Simulation summary

| formula | space group | case | method | remark | result | experiment |
|---|---|---|---|---|---|---|
| V₄InGaC₂ | P3̄m1, #164 | 2/2 superlattice | r²SCAN | - | formation energy per atom -0.5 eV atom⁻¹ | - |
| Heusler MnCo₂Ge | - | - | PBEsol | - | formation energy per atom -0.3 eV atom⁻¹ | formation enthalpy = -126.4 kJ/mol (powder, 298 K, high-temperature direct synthesis calorimetry) |
| Hf₂Zr₂MnFe₃ | P4mm, #99 | 2/2 superlattice | BEEF-vdW | - | net magnetic moment μ 0.0 μ_B/atom | - |
| Sb2SSe2 | - | sheet, two layers, turned 180°, Se over S | HSE06+D3 | - | ionisation energy 5.5 eV | - |
| LuOBr (lutetium oxide bromide) | - | two-dimensional (2D) nanosheet, parallel-stacked bilayer, Br on top of Lu | vdW-DF-C09 | - | ionisation energy 7.0 eV | - |
| Si2SnGe | P-4m2 | 1 + 1 superlattice | WC | - | shear modulus (VRH average) 45.22 GPa; E_VRH 111.7 GPa; νH 0.235; theoretical Vickers hardness (Hv, empirical model) 6.828 GPa; longitudinal wave velocity of the polycrystalline aggregate 5.535 km/s; aggregate shear-wave velocity VS 3.256 km/s | - |
| Hg₃ZnS₂Te₂ | P3m1, #156 | - | r²SCAN | - | reflectance R at λ = 589 nm 28.72 %; n(589 nm) 3.200; imaginary refractive index (589 nm) 0.563; n(193 nm) 1.920; imaginary refractive index (193 nm) 1.917 | - |
| PtAlIn | P4/nmm, #129 | 1/1 superlattice | MS-B86bl | - | DOS near EF (about ±0.4 eV) 0.379 states/eV per atom | - |
| ZnCdC₂N₄ | R3̄m, #166 | 1/1 superlattice | LDA | doubtful | harmonic average of the effective mass of holes over crystal directions 0.650 m₀ | - |
| Hf₈VMo | P2₁/m, #11 | 2/2 superlattice | r²SCAN | - | mean bond length at the Mo site for 8-fold coordination 2.899 angstrom; mean bond length at the V site for 8-fold coordination 2.919 angstrom | - |
| SrSe₂Te | P4̄2₁m, #113 | - | MACE-MPA-0 (machine-learned potential) | - | incompressibility 30 GPa | - |
| UCo2Pt2Sn | Imm2 | 1 + 1 superlattice | PBEsol | doubtful | formation energy per atom -0.3 eV atom⁻¹ | - |
| ZrTaV₄ | Pmma, #51 | 2/2 superlattice | PET-MAD-S 1.6 (machine-learned potential) | - | formation energy per atom 0.0 eV atom⁻¹ | - |
| Hf3Zr3MnInBi | P-6 | 1 + 1 superlattice | PBEsol | - | DOS near EF (about ±0.4 eV) 0.966 states/eV per atom | - |
| Cr3Si-type trimolybdenum silicide | - | - | HSE06 | - | formation energy per atom -0.3 eV atom⁻¹ | formation enthalpy = -116.5 kJ/mol (cubic) |
| Li2Se2AsPS2 | Pm | 3 + 3 superlattice | PBEsol | - | theoretical density 3.715 g/cm³; avg. NN distance rNN 2.342 angstrom; a-axis lattice constant 3.781 angstrom; b-axis lattice constant 3.663 angstrom; cell parameter along the c axis 33.14 angstrom; angle between the a and c axes of the conventional cell 93.18 deg | - |
| U₂SbAsSe₂ | P2₁/m, #11 | 2/2 superlattice | LDA+SOC | - | net magnetic moment μ 0.5 μ_B/atom | - |
| ordered SnSe₀.₅S₀.₅ | Pm, #6 | 3/3 superlattice | GLLB-SC | - | theoretical bandgap 0.7 eV | - |
| Sr₃MgSe₂S₂ | P4mm, #99 | 4/4 superlattice | PBEsol | - | harmonic average of the effective mass of holes over crystal directions 0.492 m₀ | - |
| CuHg₂GaS₄ | I4̄2m, #121 | - | r²SCAN | - | formation energy per atom -0.4 eV atom⁻¹ | - |
| Zr₂Cu₂SnSiP₂ | P4̄m2, #115 | - | PET-MAD-S 1.6 (machine-learned potential) | - | average volume per atom 16 Å3/atom | - |
| Ag2SnAs2 | P-3m1 | - | HSE06 | - | DOS near EF (about ±0.4 eV) 0.315 states/eV per atom | - |
| MnFe₃Co₃Pt | Pmm2, #25 | 1/1 superlattice | MGGAC | - | DOS near EF (about ±0.4 eV) 0.548 states/eV per atom; spin polarization P close to the Fermi level -49.04 %; largest atomic spin magnetic moment 3.342 μB | - |
| ordered MoAs₀.₅P₀.₅ | Pmm2, #25 | 1/1 superlattice | HSE06 | - | theoretical bandgap 0.0 eV | - |